Computed values

compound; symmetry; system; lab value; method; computed Eg (direct) [eV]
β-cristobalite-type GeO2; #122; -; GeO2 (rutile, P42/mnm): band gap 4.68 eV; PBEsol+D3; 3.706
zinc-blende CdSe; #216; -; band gap 1.7 eV (sphalerite, 300 K, direct); HSEsol; 1.442
LiH; Fm-3m; -; -; HSE06@PBE; 3.976
AlBP2; #115; under biaxial strain of -0.75% in the (110) plane; -; DFT (PBEsol); 0.509
TiNiSi (titanium nickel silicide); #216; -1.2% [001] uniaxial strain; -; TASK; 1.764
ZnSiN2; #160; -; -; revPBE+D3(BJ); 0.836
intermetallic SrMg2Bi2; #164; -; -; r2SCAN0; 2.157
w-BN; #186; +1.6% biaxial strain in (11-20), no Poisson relaxation; BN (hexagonal layered, P63/mmc): smallest direct gap 6.36 eV (film, 300 K, photocurrent excitation spectroscopy); PBE+D2; 8.105
zinc-blende GaP; F-43m; -2.25% biaxial strain in the (001) plane; unstrained GaP (zincblende, F-43m): smallest direct gap 2.89 eV (0 K); GW (G0W0@PBE); 2.917
B3N2P; #119; under biaxial strain of +2% in the (100) plane; -; GW (G0W0@PBEsol); 2.384
cubic AlSb; -; +0.75% [111] uniaxial strain; unstrained AlSb (zincblende, F-43m): smallest direct gap 2.22 eV (298 K, electroreflectance); GLLB-SC; 2.620
half-Heusler TiPdGe; -; under 5 GPa; -; TASK; 1.815